Calculated properties

Calculations on CoNiCu (space group I4mm) with GGA-PBEsol yield a density of states N(E) averaged over approximately E_F ± 0.2 eV of 0.868 states/eV per atom, a mean Fermi speed of 3.262 10⁵ m/s, a spin polarization around the Fermi energy of -63.49 % and a largest local spin magnetic moment μ_spin of 1.667 μ_B.
Calculations on the NiFe(100) surface (space group No. 12) (thickness t = 16.5 Å) with revPBE yield an E_vac − E_F of 4.66 eV.
With GGA-PBEsol, we obtain for a neutral Ni vacancy in B20 NiSi (space group P213) (32-atom cell, Ni-rich) an E_form of 1.17 eV.
Calculations on a film with its surfaces parallel to the (112̄0) planes of Cd₂PCl (about 9 Å thick, orientation given in the ordered crystal's axes, with antimony in place of the outermost phosphorus) with GGA-PBE yield an E_vac − E_VBM of 4.99 eV.
Calculations on the (11-20) surface of InAlSbAs (space group P3m1) (6.6 Å film) with PBEsol0 yield a theoretical bandgap energy of 1.94 eV.
With MACE-MPA-0 (machine-learned potential), we obtain for the Mg₂SO(110) surface (space group No. 123) (thickness t = 4.9 Å) a surface energy of 0.01 J m-2.
When HfC (phase not stated) is measured, the mean surface energy is 2.13 J/m² (1723 K, multiphase equilibrium). With PET-OMAD-S (machine-learned potential), we obtain for the (110) surface of zinc-blende HfC (space group F-43m) (7.1 Å film) a surface energy of 2.00 J m-2.
Calculations on ZrNb2CN2 (space group Immm) with r²SCAN yield a theoretical bandgap energy of 0.00 eV.
Calculations on a 2D form of Pt₅S₂Se₈ (space group No. 12) (1-layer) with MACE-MPA-0 (machine-learned potential) (remark: doubtful: it includes the strain energy of another functional's geometry) yield an E_f of -0.35 eV atom⁻¹.
Calculations on Ca2ZnCoSi4O12 (space group C2) with rVV10+U (remark: doubtful: it includes the strain energy of another functional's geometry) yield a mixing energy relative to CaCoSi₂O₆ and CaZnSi₂O₆ in the C2/c structure of 2.721 meV/atom.
Experiment gives GaAl2N3 (alloy, P63mc) a band gap of 4.87 eV (film, optical transmittance and reflectance). Calculations on a carbon-for-nitrogen substitution (site 4 of 4) in GaAl₂N₃ (space group No. 164) (on 1 of 24 sublattice sites) with DFT-LDA yield a theoretical maximum bandgap in the neighbourhood of the Fermi energy of 1.001 eV and a theoretical HOMO-LUMO energy gap ΔE_HL of 0.000 eV.
Calculations on the neutral lithium vacancy in LiCu₃ (space group No. 139) (32-atom host supercell) with r²SCAN yield an average outward movement of the atoms coordinating the defect site of -0.045 Å and a largest host-atom relaxation distance of 0.046 Å.
Calculations on HfZr2TiSe8 (space group P2/m) with rev-vdW-DF2 yield a volume per atom of 24.3 Å³/atom.
With vdW-DF-cx, we obtain for the ZrTa₂C₃(101̄0) surface (space group No. 164) (thickness t = 5.5 Å) (remark: doubtful: it includes the strain energy of another functional's geometry) a surface energy of 4.27 J m-2.
With PBE+D3(BJ), we obtain for a 2D form of In₆Te₂SSe₃ (remark: doubtful: it includes the strain energy of another functional's geometry) an enthalpy of mixing from the two-dimensional end members In₂TeSe and In₂SSe of the same structure type of -6.474 meV/atom.
Calculations on the HfTaN₂(112̄0) surface (space group No. 187) (thickness t = 4.5 Å) with PET-MAD-S 1.6 (machine-learned potential) yield a surface energy of 2.82 J m-2.